Q: What does DFT-r2SCAN give for Ga4Al2AsSb5 [C2, No. 5] (remark: doubtful)?
A: The mean electron effective mass is 0.06 m_e.

Task: estimate the DFT (LDA) result for MgZnPb [P6_3/mmc, No. 194].
Answer: formation energy 0.05 eV/atom

Q: What does DFT-PBEsol give for Hf2Ti2C3O [R-3m, No. 166] (under an applied pressure of 15 GPa)?
A: The computed band gap is 0.00 eV.

Task: estimate the PET-OMat-S (machine-learned potential) result for Ti2TaMoNi2 [P4mm, No. 99].
Answer: lowest optical phonon at the zone centre (negative if imaginary) 68.60 cm⁻¹

Q: What does DFT (LDA) give for KVN2 [Fd-3m] (remark: without LO-TO splitting)?
A: The highest zone-center phonon frequency is 1131 cm-1.

Q: What does HSEsol+SOC give for NbWMoSe6 [P3m1]?
A: The density of states within about 0.2 eV of the Fermi level is 0.241 states/eV per atom.

Task: estimate the DFT-r2SCAN result for Ca2Co2CuO5 [Amm2] (+1% biaxial strain in the (001) plane).
Answer: volume 11.9 Å³/atom

Q: What does r2SCAN+rVV10 give for ZrPt2 [Immm, No. 71]?
A: The density of states within about 0.2 eV of the Fermi level is 0.512 states/eV per atom and the mean Fermi velocity is 4.091 10⁵ m/s.

Q: What does DFT-r2SCAN give for V4N [Pm-3m, No. 221]?
A: The volume is 11.9 Å³/atom.

Task: estimate the PET-OMAD-S (machine-learned potential) result for HfIr3 [Pm-3m, No. 221] (under an applied pressure of 2 GPa).
Answer: volume 15.0 Å³/atom
As measured, HfIr3 (Pm-3m) at ambient pressure has a volume of 15.13 Å³/atom (diffraction).

Task: estimate the MACE-MPA-0 (machine-learned potential) result for Ba2Cu2ZnO2S2 [I4/mmm, No. 139].
Answer: lowest optical phonon at the zone centre (negative if imaginary) 11.27 cm⁻¹

Q: What does DFT-PBEsol give for Cu2Ga4S6IBr [P1, No. 1] (under an applied pressure of 1.5 GPa) (remark: doubtful: two programs disagree under PBEsol)?
A: The hole mass (harmonic mean over directions) is 0.967 m_e.

Q: What does DFT-HSE06 give for Cd2GeS4 [I-42m]?
A: The computed smallest direct gap is 3.172 eV and the hole mass (harmonic mean over directions) is 0.856 m_e.

Task: estimate the SOGGA result for LiGaS2 [Amm2, No. 38].
Answer: volume 19.4 Å³/atom
In the lab, LiGaS2 (Pna21) shows a volume of 19.90 Å³/atom (diffraction).

Q: What does DFT-PBEsol give for Ba2IrCuO6 [Fm-3m]?
A: The density of states within about 0.2 eV of the Fermi level is 1.213 states/eV per atom.

Q: What does HISS give for Ru6Cu2IrCo6 [Cm] (-1.6% uniaxial strain along [001]) (remark: not the ground state)?
A: The computed band gap is 0.00 eV.

Task: estimate the MACE-MPA-0 (machine-learned potential) result for Ga3BN2As2 [Pm].
Answer: formation energy -0.14 eV/atom

Q: What does DFT-PBEsol give for Ti3MnPd4 [P4/mmm, No. 123] (-2.4% biaxial (001) strain at constant perpendicular cell length)?
A: The density of states within about 0.2 eV of the Fermi level is 0.604 states/eV per atom, the energy relative to the unstrained cell is 22.41 meV/atom and the mean in-plane stress, positive in tension is -10.80 GPa.

Task: estimate the N12 result for Co3GaAl2 [I4/mmm, No. 139] (I4/mmm chemical order, 67% hetero-pairs).
Answer: density of states within about 0.4 eV of the Fermi level 0.541 states/eV per atom and energy relative to the P4/mmm order 4.097 meV/atom

Q: What does DFT-PBEsol give for BaLaRu2O6 [P4/mmm, No. 123] (remark: doubtful)?
A: The formation energy is -2.00 eV/atom.

Task: estimate the DFT-HSE06 result for PbVF6 [R-3, No. 148].
Answer: net magnetic moment 0.12 μB/atom

Task: estimate the DFT-PBEsol result for In5GaNAs5 [Cm, No. 8] (under an applied pressure of 6 GPa).
Answer: volume 22.8 Å³/atom

Q: What does DFT-PBEsol give for Sc3RuCo2Ga3 [P-62m, No. 189] (remark: doubtful)?
A: The largest spin moment on one atom is 0.274 μB.

Task: estimate the DFT-r2SCAN result for ScAl4N5 [Immm, No. 71] (-3.6% biaxial (001) strain at constant perpendicular cell length).
Answer: hole mass (harmonic mean over directions) 0.527 m_e, median energy of the optical transitions 9.690 eV and mean in-plane stress, positive in tension -28.24 GPa

Q: What does HSE06+D3(BJ) give for C13H6F4O4Se [P2_12_12_1, No. 19]?
A: The computed smallest direct gap is 3.639 eV, the shear modulus (Hill average) is 4.04 GPa, the Young's modulus (Hill average) is 10.61 GPa and the Poisson's ratio (Hill average) is 0.312.

Q: What does EAM (force field) give for Ni3AgCu2Al2 [Pmmm, No. 47]?
A: The lowest optical phonon at the zone centre (negative if imaginary) is 84.74 cm⁻¹.

Task: estimate the DFT-r2SCAN result for Cs2GeClBr5 [I4mm, No. 107] (remark: doubtful).
Answer: hole mass (harmonic mean over directions) 1.292 m_e

Task: estimate the DFT-HSE06 result for Cs4ZnCdSb2H2 [Pm, No. 6] (+0.5% [001] uniaxial strain).
Answer: volume 38.2 Å³/atom

Q: What does DFT-r2SCAN give for Ti2Cd3 [Fdd2, No. 43]?
A: The volume is 19.6 Å³/atom.

Q: What does DFT-r2SCAN give for SnAlF5 [Immm, No. 71]?
A: The formation energy is -3.17 eV/atom.

Q: What does DFT-r2SCAN give for Sc2SbS [R-3m, No. 166]?
A: The elastic Debye temperature is 398.0 K.

Task: estimate the vdW-DF result for MoTiCSi [R3m] (at 3 GPa).
Answer: computed band gap 0.00 eV